DFT results

At the DFT-LDA level, TiCuAl<sub>4</sub> in I4/mmm shows an electronic density of states near the Fermi level (within about 0.4 eV) of 0.799 states/eV per atom.
According to MVS, the point defect Zn<sub>Ni</sub> (site 3 of 3) in Mn<sub>2</sub>Ni<sub>5</sub>Ge in Pbam (1 in 20) has an electronic density of states near the Fermi level (within about 0.4 eV) of 0.418 states/eV per atom, a spin polarization around the Fermi energy of -18.65 %, a net spin magnetization integrated over the cell of 41.25 μ_B and a largest single-site spin moment (m<sub>max</sub>) of 3.716 μ_B.
At the BEEF-vdW level, the point defect Ge<sub>C</sub> in niobium hemicarbide (Nb<sub>2</sub>C) in P-3m1 (1 in 9) shows an electronic density of states near the Fermi level (within about 0.4 eV) of 0.555 states/eV per atom.
According to optB88-vdW, YScIr<sub>6</sub>B in F-43m (remark: doubtful: it includes the strain energy of another functional's geometry) has a heat of formation of -0.71 eV atom⁻¹.
At the PET-OMat-S (machine-learned potential) level, the neutral point defect P<sub>Co</sub> in RhCoP in P4/nmm (24-atom cell, from the pure elements) shows a defect formation enthalpy ΔH<sub>f</sub> of 2.52 eV.
At the BEEF-vdW level, Pt<sub>6</sub>Ga<sub>8</sub>Ge in R-3 shows an electronic density of states near the Fermi level (within about 0.4 eV) of 0.204 states/eV per atom.
According to r²SCAN, Co<sub>4</sub>Fe<sub>3</sub>Ni in P-4m2 has an atomic volume of 11.2 Å³/atom.
According to HISS+SOC, the (1 1 0) Ba<sub>4</sub>P<sub>2</sub>O surface in Cmce (9.7 Å film) has a CBM depth below vacuum of 1.29 eV.
According to HSE, La<sub>2</sub>NiAl<sub>4</sub>Ge<sub>2</sub> in I4/mmm has an electronic density of states near the Fermi level (within about 0.4 eV) of 0.346 states/eV per atom.
Experimentally, TiPdGe (P-62m) has a volume of 15.52 Å³/atom (293 K, diffraction). At the PET-MAD-S 1.6 (machine-learned potential) level, TiPdGe in P-62m shows an atomic volume of 15.5 Å³/atom.
At the GGA-PBEsol level, a (001) film of PtCu<sub>4</sub> (about 7 Å thick, with Co for the outermost Cu) shows an average nearest-neighbour interatomic distance of 2.419 Å, a z<sub>max</sub> − z<sub>min</sub> of the atomic positions of 5.508 Å and a shortest interatomic distance between a substituted site and the remainder of the film of 2.472 Å.
According to r2SCAN+SOC, the (10-11) surface of Ir4Rh in R-3m (7.0 Å film) (remark: doubtful: it includes the strain energy of another functional's geometry) has a surface energy of 2.97 J/m^2.
According to GGA-PBEsol, the (0 1 0) ordered Cd<sub>0.25</sub>Zn<sub>0.75</sub>S surface in Cm (7.7 Å film) has a surface energy of 0.42 J/m^2.
Measurements on CsTe2O6 (Fd-3m) find a = 10.321 Å (233 K, diffraction). At the r²SCAN level, CsTe<sub>2</sub>O<sub>6</sub> in Fd-3m shows a length of lattice vector a of 10.45 Å.
At the PET-MAD-S 1.6 (machine-learned potential) level, the (101) surface of MoIr5Al4 in P4/mmm (11.4 Å film) shows a surface energy of 2.87 J/m^2.
At the r²SCAN level, the (1 1 0) L21 TiPd<sub>2</sub>Al surface (15.3 Å film) shows an electronic density of states near the Fermi level (within about 0.2 eV) of 0.677 states/eV per atom.
According to PBEsol+DMFT, SrCo<sub>2</sub>P<sub>4</sub> in I4/mmm has a largest paramagnetic-state d-shell local moment at long times of 0.163 μ_B, a maximum equal-time d-shell moment of 1.350 μ_B and a quasiparticle mass enhancement of 1.255.
At the r²SCAN level, the (110) surface of tetragonal CeC2 in I4/mmm (10.5 Å film) (remark: doubtful: the average over energy may be far from the value at the Fermi level itself, and can even change the other way) shows an electronic density of states near the Fermi level (within about 0.2 eV) of 1.798 states/eV per atom.
According to r²SCAN, the (0 0 1) Pd<sub>6</sub>CuGa<sub>5</sub> surface in P2/m (18.4 Å film) has an average nearest-neighbour interatomic distance of 2.585 Å, a film thickness t from the outermost nuclear positions of 17.13 Å and a min. internuclear distance of 2.536 Å.
According to MS1, the (1 0 0) ThRuSi<sub>3</sub> surface in I4mm (8.4 Å film) has an electronic density of states near the Fermi level (within about 0.2 eV) of 0.507 states/eV per atom.
According to HSE03, the point defect Mg<sub>In</sub> (site 1 of 6) in In<sub>6</sub>N<sub>3</sub>PAs<sub>2</sub> in P3m1 (1 in 18) has an electronic density of states near the Fermi level (within about 0.4 eV) of 0.127 states/eV per atom.
At the GGA-PBEsol level, the (100) surface of SrMnNiAs2 in I-4m2 (8.0 Å film) shows an average nearest-neighbour interatomic distance of 2.481 Å, a film thickness t from the outermost nuclear positions of 6.471 Å and a min. internuclear distance of 2.269 Å.
According to GGA-PBEsol, the (1 0 0) Na<sub>2</sub>TlNbO<sub>4</sub> surface in I-42m (11.8 Å film) has a surface energy of 0.48 J/m^2.
According to GGA-PBEsol, GaAl3N3P in Cm has an electronic density of states near the Fermi level (within about 0.4 eV) of 0.043 states/eV per atom.
At the PET-OMat-S (machine-learned potential) level, the neutral point defect Nb<sub>Al</sub> in aluminum orthoniobate (AlNbO<sub>4</sub>) in C2/c (24-atom cell, from the pure elements) shows a defect formation enthalpy ΔH<sub>f</sub> of 2.85 eV.
According to GGA-PBEsol, a neutral Sn vacancy in AgAuSn in F-43m (24-atom cell, from the pure elements) (remark: doubtful) has a defect formation enthalpy ΔH<sub>f</sub> of 2.26 eV.
At the HSE level, CoMoP<sub>2</sub> in P6<sub>3</sub>/mmc shows a calculated band-gap energy of 0.00 eV.
According to r²SCAN, the point defect C<sub>N</sub> (site 7 of 7) in In<sub>3</sub>GaAl<sub>3</sub>N<sub>7</sub> in Cm (1 in 21) has a length of lattice vector a of 14.46 Å, a lattice parameter b of 3.263 Å, a lattice parameter c of 8.082 Å, a mean dopant–neighbour distance over the 4 closest atoms of 2.066 Å and a relative change in volume per atom of 0.628 %.
At the HSE12s level, the neutral point defect Se<sub>Ge</sub> in Ni<sub>3</sub>GeSe<sub>4</sub> in I-42m (32-atom cell) (remark: doubtful: the cells may be in different spin or electronic states, so their differences needn't come from the stated change) shows an electronic density of states near the Fermi level (within about 0.4 eV) of 0.406 states/eV per atom.
At the GGA-PBEsol level, the (1 0 0) La<sub>2</sub>AgGa<sub>2</sub> surface in P4/mbm (14.2 Å film) shows a work function φ of 3.12 eV.
According to DFT-LDA, the point defect Rh<sub>Pt</sub> in Sr<sub>3</sub>ZnPtO<sub>6</sub> in R-3c (1 in 4) (remark: doubtful: it includes the strain energy of another functional's geometry) has a substitutional energy of -0.17 eV.
At the GGA-PBEsol level, the neutral point defect Al<sub>i</sub> in In<sub>2</sub>AlSb<sub>3</sub> in Pmmn (24-atom cell) shows a maximum displacement of a host atom from its unrelaxed position of 0.632 Å.